Simulation summary

Mo6PtAl in P-4m2, no. 115, neutral molybdenum antisite on the platinum site, 32-atom cell / PBEsol / DOS within ~0.4 eV of EF 0.709 states/eV per atom
HfNb4N5 in I4/m, (100) surface, 10.5 Å film / r2SCAN+SOC / γ_surf 1.9 J m⁻²
MgSc2SnO6, (10-10)-oriented film, about 9 Å thick (on the ordered crystal's own axes), with In for the outermost Sc / PBEsol / mean distance to the closest neighbouring atom 2.030 Å / vertical distance between the top and bottom atoms 7.648 Å / distance from a substituted site to the nearest host atom in the film 1.984 Å
TiNb4 (110) in C2/m, no. 12, 13.0 Å film / r2SCAN / WF 4.0 eV
hexagonal Gd2O3 in P-3m1, N substituting for O (6-fold site), 1 in 18 / r2SCAN / calculated maximum gap around the Fermi energy 2.401 eV / calculated ε(lowest unoccupied) − ε(highest occupied) 1.061 eV [experiment: undoped Gd2O3 (Ia-3): band gap = 5.2 eV]
Fr2NaLi3P2 in Pm, no. 6 / r2SCAN (remark: doubtful) / hole effective mass mh* harmonically averaged over directions 0.573 mₑ
Fe (10-10) in P6/mmm, no. 191, 7.8 Å film / SCAN+rVV10 (remark: doubtful: it includes the strain energy of another functional's geometry) / γ_surf 1.6 J m⁻² [experiment: Fe (Im-3m): mean surface energy = 2.17 J/m²]
TaNb2WS8 in R3m, no. 160, selenium substitutional on sulfur (site 5 of 8), 1 in 24 / r2SCAN / DOS within ~0.4 eV of EF 0.507 states/eV per atom
InGa2As3 in Pmm2, no. 25, beryllium substitutional on gallium (site 2 of 3), 1 in 8 / PET-OMat-S (machine-learned potential) / substitutional energy 0.5 eV
Ta4Ru2NiPdSn4 in I-4 / HSE12s / calculated energy gap 0.7 eV
AlBNP in P3m1, no. 156, silicon substitutional on boron, 1 in 9 / r2SCAN / cell length a 3.177 Å / c-axis lattice parameter 5.359 Å / average distance from the dopant site to its nearest neighbor 1.778 Å / change in average atomic volume 2.259 %
Mn6ZnGeN2 in P4/mmm, no. 123, neutral nitrogen antisite on the zinc site, 40-atom cell / r2SCAN (remark: doubtful: the cell's symmetry or starting geometry may have kept it from a lower structure) / DOS within ~0.4 eV of EF 0.584 states/eV per atom / spin polarization near EF -38.34 % / total spin moment ms of the cell 81.46 μ_B
Cs2Na2LiBr5 in C2/m / WC (remark: doubtful) / hole effective mass mh* harmonically averaged over directions 1.964 mₑ
ZrTeS4 in P2/m, no. 10, freestanding sheet, 4 layers / MACE-MPA-0+D3(BJ) (machine-learned potential) / cleaving energy 0.3 J m⁻²
MgO2 in Pa-3, no. 205, beryllium substitutional on oxygen, 6.25% Be / HSE06 / calculated maximum gap around the Fermi energy 3.682 eV / calculated ε(lowest unoccupied) − ε(highest occupied) 3.682 eV [experiment: MgO2 (Pa-3): optical gap = 4.41 eV (nanostructure, UV-Vis absorption)]
Ti4CO5 in C2/m, no. 12 / MACE-MPA-0 (machine-learned potential) / formation energy from the elements -2.7 eV/atom
Pd2AsSe (001) in P21/c, no. 14, 8.5 Å film / HSE06 / DOS within ~0.2 eV of EF 0.264 states/eV per atom
Ag4SiGeS6 in P21, no. 4 / PBEsol / formation energy from the elements -0.3 eV/atom
Sc2Se2Te in Cm, no. 8 / r2SCAN+rVV10 / cell length a 6.797 Å / cell parameter along the b axis 3.925 Å / c-axis lattice parameter 9.926 Å / volumetric mass density 4.836 g/cm^3 / mean distance to the closest neighbouring atom 2.736 Å / Se–neighbour distance averaged over the 3 closest atoms 2.729 Å
PuSb (001) in Fm-3m, no. 225, 6.1 Å film / SevenNet-l3i5 (machine-learned potential) / γ_surf 0.2 J m⁻²
La2Pd4P3 in C2, no. 5, neutral phosphorus antisite on the palladium site (4-fold site), 36-atom cell, from the pure elements / PBEsol / formation energy E_f 2.1 eV
Mg3Ni5O8 in R-3m, no. 166 / PBEsol (remark: not the ground state; doubtful) / maximum local spin moment 1.559 μ_B
Y2Pd5Ag in I4/mmm, no. 139, copper substitutional on silver, 1 in 4 / N12 (remark: doubtful: it includes the strain energy of another functional's geometry) / substitutional energy 0.1 eV
CsFeMo2O8 in P-3, neutral O vacancy (4-fold site), 36-atom cell / r2SCAN (remark: not the ground state) / maximum local spin moment 3.952 μ_B
Mg6Ga5Al in Immm, no. 71, neutral magnesium vacancy (next to 2 Al, 6 Ga and 4 Mg), 36-atom cell / HSE06 / DOS within ~0.4 eV of EF 0.315 states/eV per atom
Ga2Al3As2Sb3 (11-20) in R3m, no. 160, 8.4 Å film / PET-OMAD-S+D3(BJ) (machine-learned potential) / γ_surf 0.8 J m⁻²
HfIr3B4 in P63/m / r2SCAN / DOS within ~0.4 eV of EF 0.244 states/eV per atom
Hf2V3Rh in R-3m, neutral Rh-on-Hf antisite, 24-atom cell / MS0 / DOS within ~0.4 eV of EF 0.998 states/eV per atom
MgCdTe2 in C2/m, no. 12, neutral cadmium antisite on the tellurium site (next to 4 Cd and 2 Mg), 48-atom cell / HSE06 / DOS within ~0.4 eV of EF 0.095 states/eV per atom
PbB2ZrO6 in R-3, no. 148, neutral boron vacancy, 30-atom cell, from the pure elements / r2SCAN+rVV10 (remark: doubtful: it includes the strain energy of another functional's geometry) / formation energy E_f 10.3 eV
CsKPdH2 in I4mm, no. 107 / TPSS / hole effective mass mh* harmonically averaged over directions 1.617 mₑ
ZrTaSi in I4/mmm, no. 139 / PET-OMat-S (machine-learned potential) / elastic stiffness constant C44 80.86 GPa / νH 0.304